Benchmark for Mg3Nb6O11 (P-3m1)

Lattice constant a. Calculations give 6.049 Å with r2SCAN, 6.023 Å with HSE06 and 6.019 Å with PBEsol. Experiment gives 6.042 Å (diffraction).

Lattice constant c. Calculations give 7.464 Å with PBEsol, 7.44 Å with HSE06 and 7.466 Å with r2SCAN. Experiment gives 7.466 Å (single crystal, single-crystal X-ray diffraction) and 7.468 Å (diffraction).

Volume. Calculations give 12.29 Å³/atom with MACE-MPA-0 (machine-learned potential), 11.71 Å³/atom with HSE06, 11.83 Å³/atom with r2SCAN, 11.69 Å³/atom with PBEsol, 12.24 Å³/atom with PET-OMat-S (machine-learned potential), 12.05 Å³/atom with PBE, 11.83 Å³/atom with r2SCAN+U, 11.62 Å³/atom with r2SCAN0 and 11.75 Å³/atom with r2SCAN+rVV10. Experiment gives 11.80 Å³/atom (diffraction).